First-principles data

crystal	symmetry	system	method	remark	result	lab value
3C-silicon carbide	F-43m, cubic	-	GW (G₀W₀@LDA)	-	calculated smallest direct gap 5.735 eV	smallest direct gap = 6.0 eV (cubic, 300 K)
Cs2AgAlCl6	Fm-3m	-	DFT-PBE	-	calculated energy gap 2.22 eV	-
ScGa2AlN4	P-42m	-	DFT (r2SCAN)	-	formation enthalpy -1.12 eV per atom	-
rock salt magnesium oxide	-	+1% uniaxial strain along [111]	DFT-PBEsol	-	static dielectric constant κ 10.2	unstrained MgO (periclase, Fm-3m): static permittivity = 9.65 (at 1 MHz)
cubic MoO6Sr2Zn	-	+2% uniaxial strain along [001]	DFT-PBE	-	average volume per atom 13.0 Å³/atom	unstrained MoO6Sr2Zn (I4/m): volume = 12.46 Å³/atom (diffraction)
wurtzite cadmium selenide	-	-2.4% biaxial strain in the (0001) plane	PBE+D3(BJ)	-	calculated smallest direct gap 0.570 eV	unstrained CdSe (hexagonal, P63mc): band gap = 1.7 eV
indium monosulfide	R3m, rhombohedral	-	PBE+D3(BJ)	without LO-TO splitting	highest phonon wavenumber at q = 0 (without LO–TO splitting) 288 cm-1	InS (Pnnm): highest zone-centre phonon = 317.6 cm⁻¹ (single crystal, 300 K, Raman scattering)
cadmium lead oxide (CdPbO2)	P4mm, tetragonal	-	WC	-	calculated energy gap 1.45 eV	-
tin silicide (SnSi5)	P3m1, trigonal	-	GFN1-xTB (tight binding)	-	Hill shear modulus 37.29 GPa; Young's modulus (Voigt–Reuss–Hill average) 96.12 GPa; c11 129.5 GPa; c12 48.68 GPa; c13 43.68 GPa; c33 152.9 GPa	-
lanthanum nitride	Fm-3m, cubic	on the lattice of InN	LAK	-	D(E_F) 0.318 states/eV per atom; average electron speed at the Fermi level 7.077 10⁵ m/s	-
CuCo3	Cmmm	on the lattice of IrCo3	DFT-PBE	-	average DOS within approximately ±0.2 eV of the Fermi level 1.273 states/eV per atom; average electron speed at the Fermi level 2.443 10⁵ m/s; electron spin polarization in an energy window around E_F -73.77 %; maximum local spin moment 1.738 μ_B	-
Ni	I4/mmm	-	DFT-PBEsol	-	net magnetic moment μ 0.00 μB/atom	Ni (Fm-3m): saturation moment per atom = 0.606 μB (at absolute zero)